DFT results

crystal & symmetry & case & theory & atomic volume [Å3/atom] & experimental value \\
\hline
ScAlN2 & R-3m & at 16 GPa & LAK & 9.4 & - \\
rhombohedral ordered AlP$_{0.25}$As$_{0.5}$Sb$_{0.25}$ & R3m & - & PET-MAD-S 1.6 (machine-learned potential) & 23.8 & - \\
monoclinic CaTlInCl$_4$ & Cm & - & r2SCAN+rVV10+SOC & 29.0 & - \\
hexagonal ZnO & P6$_3$mc & +0.5% isotropic strain within the (11-20) plane & PET-MAD-S 1.6 (machine-learned potential) & 11.8 & - \\
orthorhombic CsRb$_2$MgBr$_5$ & Immm & +0.75% isotropic strain within the (100) plane & DFT (PBEsol) & 36.5 & - \\
rhombohedral AlBN$_2$ & R3m & +0.8% [0001] uniaxial strain & r2SCAN meta-GGA & 8.2 & - \\
YZn3N3 & P63/mmc & - & SevenNet-0 (machine-learned potential) & 12.9 & - \\
tetragonal CaTiPt$_2$Sn & I-4m2 & - & r2SCAN+SOC & 20.6 & - \\
tetragonal ordered Hf$_{0.5}$Zr$_{1.5}$Zn & P4mm & - & mBEEF & 20.0 & - \\
tetragonal ordered Ga$_{0.8}$Al$_{0.2}$P$_{0.8}$As$_{0.2}$ & I-4m2 & - & PET-OMAD-S (machine-learned potential) & 20.7 & - \\
tetragonal LaPt$_2$As$_2$ & I4/mmm & - & PET-OMAD-S (machine-learned potential) & 19.9 & - \\
tetragonal BaPdInSn$_2$ & I4mm & - & r2SCAN meta-GGA & 27.3 & - \\
cubic CdLa$_3$O & Pm-3m & - & HSE12s & 26.5 & - \\
orthorhombic ZrSe$_5$ & Cmcm & - & optB86b-vdW & 26.2 & - \\
tetragonal ZrMoZn$_6$ & P4/mmm & - & DFT-LDA & 14.7 & - \\
MgCdZn2S4 & Cm & - & optB88-vdW & 22.6 & - \\
orthorhombic SrLuCuSe$_2$S & Cmc2$_1$ & - & PET-OMAD-S (machine-learned potential) & 22.3 & - \\
tetragonal Bi$_2$O$_2$Te & I4/mmm & +1% [001] uniaxial strain & r2SCAN meta-GGA & 20.5 & - \\
zincblende BSb & - & - & r2SCAN meta-GGA & 18.2 & - \\
monoclinic BaAg$_2$GeS$_2$Te$_2$ & C2 & - & PET-MAD-S 1.6 (machine-learned potential) & 28.4 & - \\
cubic SrAg$_4$In & F-43m & - & rev-vdW-DF2 & 21.4 & - \\
triclinic CuV$_2$O$_6$ & P-1 & +0.5% [001] uniaxial strain & HSE06 hybrid DFT & 13.2 & - \\
Zr2InN & R3m & - & AM05 & 17.1 & - \\
beta-Bi$_2$Ti$_4$O$_{11}$ & - & -2% isotropic strain within the (001) plane & r2SCAN meta-GGA & 12.0 & unstrained Bi2Ti4O11 (C2/m): volume 12.24 Å³/atom (diffraction) \\